According to r²SCAN, CaMg5P4 (space group P-3m1) has a crystal density of 2.314 g/cm^3, an average nearest-neighbor distance ⟨dNN⟩ of 2.618 angstrom, a length of lattice vector a of 4.187 angstrom, a lattice parameter c of 13.49 angstrom and a Ca-site bond length averaged over the 6 nearest neighbours of 2.999 angstrom.
At the r²SCAN level, Sn2NbZrSb2 (space group P4mm, #99) shows a crystal density of 8.016 g/cm^3, an average nearest-neighbor distance ⟨dNN⟩ of 2.940 angstrom, a length of lattice vector a of 3.990 angstrom, a lattice parameter c of 8.653 angstrom and a Sn-site bond length averaged over the 8 nearest neighbours of 2.927 angstrom.
According to r²SCAN, In3PtSn8 (space group Pm-3m) has a crystal density of 7.227 g/cm^3, an average nearest-neighbor distance ⟨dNN⟩ of 2.899 angstrom, a length of lattice vector a of 6.994 angstrom and an In-site bond length averaged over the 8 nearest neighbours of 3.099 angstrom.
According to r²SCAN, CdZn3Sb4P4 (space group P1, #1) has a crystal density of 5.311 g/cm^3, an average nearest-neighbor distance ⟨dNN⟩ of 2.429 angstrom, a length of lattice vector a of 6.069 angstrom, a unit-cell parameter b of 6.088 angstrom, a lattice parameter c of 8.762 angstrom and an average distance between Cd and its 4 nearest neighbours of 2.761 angstrom.
According to r²SCAN, Ba4TeO3 (space group Pm-3m) has a crystal density of 5.228 g/cm^3, an average nearest-neighbor distance ⟨dNN⟩ of 3.065 angstrom, a length of lattice vector a of 6.129 angstrom, an average distance between O and its 6 nearest neighbours of 3.065 angstrom and an average distance between Te and its 6 nearest neighbours of 3.065 angstrom.
At the r²SCAN level, PdHf2N (space group P63/mmc, #194) shows a crystal density of 13.05 g/cm^3, an average nearest-neighbor distance ⟨dNN⟩ of 2.396 angstrom, a length of lattice vector a of 3.184 angstrom, a lattice parameter c of 13.84 angstrom and a Hf-site bond length averaged over the 3 nearest neighbours of 2.247 angstrom.
At the r²SCAN level, PtGeS (space group Pca21) shows a crystal density of 9.695 g/cm^3, an average nearest-neighbor distance ⟨dNN⟩ of 2.370 angstrom, a length of lattice vector a of 5.896 angstrom, a unit-cell parameter b of 5.936 angstrom, a lattice parameter c of 5.868 angstrom and a Ge-site bond length averaged over the 4 nearest neighbours of 2.426 angstrom.
According to PBEsol, WMoRuCu (space group Pmm2) has a crystal density of 13.22 g/cm^3, an average nearest-neighbor distance ⟨dNN⟩ of 2.662 angstrom, a length of lattice vector a of 2.736 angstrom, a unit-cell parameter b of 4.330 angstrom, a lattice parameter c of 4.714 angstrom and a Cu-site bond length averaged over the 12 nearest neighbours of 2.695 angstrom.
At the PBEsol level, YGeTe (space group P4/nmm, #129) shows a crystal density of 6.601 g/cm^3, an average nearest-neighbor distance ⟨dNN⟩ of 2.951 angstrom, a length of lattice vector a of 3.990 angstrom, a lattice parameter c of 9.139 angstrom and an Y-site bond length averaged over the 9 nearest neighbours of 3.088 angstrom.
At the HSE06 level, GaYCO (space group R-3m, #166) shows a crystal density of 5.702 g/cm^3, an average nearest-neighbor distance ⟨dNN⟩ of 2.091 angstrom, a length of lattice vector a of 3.468 angstrom, a lattice parameter c of 31.31 angstrom and an Y-site bond length averaged over the 6 nearest neighbours of 2.399 angstrom.
According to r²SCAN, Ir2YCa (space group P4/mmm, #123) has a crystal density of 10.80 g/cm^3, an average nearest-neighbor distance ⟨dNN⟩ of 2.926 angstrom, a length of lattice vector a of 3.384 angstrom, a lattice parameter c of 6.891 angstrom and an Ir-site bond length averaged over the 14 nearest neighbours of 3.144 angstrom.
According to r²SCAN, W2Sr3O9 (space group R-3m, #166) has a crystal density of 7.154 g/cm^3, an average nearest-neighbor distance ⟨dNN⟩ of 2.046 angstrom, a length of lattice vector a of 5.557 angstrom, a lattice parameter c of 20.17 angstrom and an average distance between Sr and its 12 nearest neighbours of 2.778 angstrom.
At the r²SCAN level, L12-ordered CoNi3 (remark: doubtful: the cells may be in different spin or electronic states, so their differences needn't come from the stated change) shows a crystal density of 9.194 g/cm^3, an average nearest-neighbor distance ⟨dNN⟩ of 2.467 angstrom and a minimum distance from Co to its nearest neighbors of 2.467 angstrom.
According to r²SCAN, CdMnSr2O2Se2 (space group Cm, #8) has a crystal density of 4.974 g/cm^3, an average nearest-neighbor distance ⟨dNN⟩ of 2.273 angstrom, a length of lattice vector a of 7.103 angstrom, a unit-cell parameter b of 4.104 angstrom, a lattice parameter c of 12.20 angstrom and an interaxial angle β in the conventional cell of 90.07 °.
At the r²SCAN level, CuTi3N (space group P63/mmc, #194) shows a crystal density of 5.518 g/cm^3, an average nearest-neighbor distance ⟨dNN⟩ of 2.199 angstrom, a length of lattice vector a of 5.617 angstrom, a lattice parameter c of 4.872 angstrom and a Cu-site bond length averaged over the 12 nearest neighbours of 2.861 angstrom.
According to r²SCAN, Al6Zr2Sc (space group P6/mmm, #191) has a crystal density of 3.990 g/cm^3, an average nearest-neighbor distance ⟨dNN⟩ of 2.709 angstrom, a length of lattice vector a of 7.689 angstrom, a lattice parameter c of 3.164 angstrom and an Al-site bond length averaged over the 3 nearest neighbours of 2.563 angstrom.
At the HSE06 level, Pb4GeS3Se2 (space group I4mm, #107) shows a crystal density of 7.114 g/cm^3, an average nearest-neighbor distance ⟨dNN⟩ of 2.783 angstrom, a length of lattice vector a of 4.211 angstrom, a lattice parameter c of 30.43 angstrom and a Ge-site bond length averaged over the 6 nearest neighbours of 2.969 angstrom.
According to PBEsol, In2GaScS6 (space group Pm, #6) has a crystal density of 3.726 g/cm^3, an average nearest-neighbor distance ⟨dNN⟩ of 2.371 angstrom, a length of lattice vector a of 6.122 angstrom, a unit-cell parameter b of 3.775 angstrom, an interaxial angle β in the conventional cell of 94.63 ° and an In-site bond length averaged over the 6 nearest neighbours of 2.715 angstrom.
At the r²SCAN level, ordered Zn0.625Hg0.375S (space group P3m1, #156) shows a crystal density of 5.637 g/cm^3, an average nearest-neighbor distance ⟨dNN⟩ of 2.379 angstrom, a length of lattice vector a of 3.921 angstrom, a lattice parameter c of 26.22 angstrom and a Zn-site bond length averaged over the 4 nearest neighbours of 2.367 angstrom.
Experiment gives LaCuSi (P63/mmc) a = 4.265, c = 8.154 Å (diffraction). According to PBEsol, LaCuSi (space group P63/mmc) has a crystal density of 6.159 g/cm^3, an average nearest-neighbor distance ⟨dNN⟩ of 2.665 angstrom, a length of lattice vector a of 4.179 angstrom, a lattice parameter c of 8.220 angstrom and a Cu-site bond length averaged over the 3 nearest neighbours of 2.413 angstrom.
At the r²SCAN level, CdSnSe2 (space group P4/mmm) shows a crystal density of 6.458 g/cm^3, an average nearest-neighbor distance ⟨dNN⟩ of 2.918 angstrom, an average distance between Cd and its 6 nearest neighbours of 2.924 angstrom and an average distance between Sn and its 6 nearest neighbours of 2.924 angstrom.
In experiments on InSe (phase not stated), the density is 5560 kg/m³. According to r²SCAN+D3(BJ), InSe (space group F-43m) has a crystal density of 4.738 g/cm^3, an average nearest-neighbor distance ⟨dNN⟩ of 2.804 angstrom, a length of lattice vector a of 6.476 angstrom and a shortest In nearest-neighbor distance of 2.804 angstrom.
At the r²SCAN level, Zn3MgS2Se2 (space group R3m, #160) shows a crystal density of 4.188 g/cm^3, an average nearest-neighbor distance ⟨dNN⟩ of 2.387 angstrom, a length of lattice vector a of 3.957 angstrom, a lattice parameter c of 38.83 angstrom and a Zn-site bond length averaged over the 4 nearest neighbours of 2.411 angstrom.
At the HSE06 level, TlAsSe2 (space group R3m, #160) shows a crystal density of 6.979 g/cm^3, an average nearest-neighbor distance ⟨dNN⟩ of 2.799 angstrom, a length of lattice vector a of 3.914 angstrom, a lattice parameter c of 23.53 angstrom and a Se-site bond length averaged over the 3 nearest neighbours of 2.709 angstrom.